First-principles data

At the PET-OMat-S (machine-learned potential) level, ScHfGa6 (P4/mmm, #123) shows a formation enthalpy of -0.4 eV per atom.
According to GGA-PBEsol, LiSrZnF6 (P312, #149) (+1.5% biaxial strain in the (0001) plane, other dimensions held) has a calculated Eg of 0.0 eV.
According to PET-OMat-S (machine-learned potential), In2B3P4As (R3m) has a V/N of 17 Å3/atom.
At the r²SCAN level, Mg2TeSe (P4/mmm, #123) (1 + 1 superlattice) shows an electron effective mass of 0.26 m0.
According to GGA-PBEsol, Sr2ZrPbO6 (R3, #146) has a ⟨ε∞⟩ of 5.045, an orientationally averaged refractive index in the long-wavelength limit of 2.246 and a Δn (ne − no) of -0.038.
Measurements on Ag3PS4 (Pmn21) find a volume of 21.32 Å³/atom (diffraction). According to CHGNet 0.3.0 (machine-learned potential), Ag3PS4 (Pmn21, #31) has a V/N of 22 Å3/atom.
According to HSE, Tl2Cu6SeS3 (Cm, #8) has a V/N of 19 Å3/atom.
At the r²SCAN level, Ba4PoTe3 (Pm-3m, #221) (+0.8% biaxial strain in the (001) plane) shows a frequency of the lowest Γ-point optical mode (negative values denote imaginary frequencies) of 38.23 cm^-1, a ⟨ε∞⟩ of 5.432 and an orientationally averaged refractive index in the long-wavelength limit of 2.331.